Computed values

formula	space group	system	theory	volume [Å³ per atom]	lab value
CaMg2BiAs	P3m1	-	DFT (r2SCAN)	26.6	-
Sn3SbO4F3	R3	-	vdW-DF2	19.5	-
Ca2N2S	C2/c	-	DFT (LDA)	16.4	-
La6P2Se3S	C2	-	PET-OMat-S (machine-learned potential)	27.6	-
RbK2Bi	Fm-3m	-	DFT (LDA)	37.1	-
ferruccite (sodium tetrafluoroborate)	-	3 GPa	r2SCAN+D4	10.6	NaBF4 (Cmcm) at ambient pressure: volume 12.11 Å³/atom (diffraction)
Ga2Al3N5	I4/mmm	2 GPa	LAK	8.7	-
In3GaAs4	P-4m2	-	r2SCAN+SOC	27.0	-
B7P2As3Sb2	R3m	(11-20) in-plane biaxial strain of +1.2%	DFT (PBEsol)	14.4	-
AgCNS	C2/c	-	DFT (PBEsol)	17.3	volume 18.00 Å³/atom (293 K, diffraction)
V5Ni	Cmmm	3 GPa	DFT (r2SCAN)	12.5	-
IrPtAl2	Cmme	-	HISS	14.0	-